Computed values

DFT-PBEsol predicts that CrTi₂Te₄ (space group C2/m) has a calculated band gap of 0.00 eV.
DFT-HSE06 predicts that the (101) Mg₄YPt₅ surface (space group P4/mmm) (film 9.8 angstroms in thickness) has a calculated band gap of 0.00 eV.
DFT-PBEsol gives the (100) Au₃In₄Sb₂ surface (space group Immm) (film 9.3 angstroms in thickness) a calculated band gap of 0.00 eV.
r2SCAN+D4 gives MgCd₃Zn₂S₆ (space group P31m) a calculated band gap of 2.20 eV.
DFT-HSE06 gives Pt₂SnGeSe₂ (space group P2₁) a calculated band gap of 0.64 eV.
HISS predicts that the (001) Ag₂Te₂Se surface (space group C2/m) (film 17.1 angstroms in thickness) has a calculated band gap of 0.00 eV.
r2SCAN+SOC predicts that the (100) Hf₂PdSi₂ surface (space group Immm) (film 5.7 angstroms in thickness) has a calculated band gap of 0.00 eV.
DFT-HSE06 gives HfTiMoCo (space group F-43m) a calculated band gap of 0.00 eV.
PBE0 gives Cs4AgAuBi2 (space group C2/m) a calculated band gap of 1.95 eV.
HSEsol predicts that the (100) MgLaCu₂Al surface (space group I4̄m2) (film 8.3 angstroms in thickness) has a calculated band gap of 0.00 eV.
HLE16 gives the (001) scheelite-type LuPO₄ surface (film 13.7 angstroms in thickness) a calculated band gap of 6.23 eV. Experimentally, bulk LuPO4 (I41/amd) has an optical gap of 8.6 eV (host exciton creation energy).
HSE12 gives the (100) Sr₂Cu₂CoO₂S₂ surface (space group I4/mmm) (film 3.8 angstroms in thickness) a calculated band gap of 0.00 eV.
HISS gives the (001) HoAu₂ surface (space group I4/mmm) (film 4.5 angstroms in thickness) a calculated band gap of 0.00 eV.
DFT-r2SCAN gives a (110) film of VPt3Zn2 (about 8 Å thick ({110} on the underlying tetragonal axes), with Au for the outermost Pt) a calculated band gap of 0.00 eV.
GW (G0W0@HSE06) predicts that KCa₂BiO₅ (space group Immm) has a calculated band gap of 3.92 eV.
DFT-PBEsol predicts that the (100) MnFe₂Ni₃ surface (space group P4/nmm) (film 7.0 angstroms in thickness) has a calculated band gap of 0.00 eV.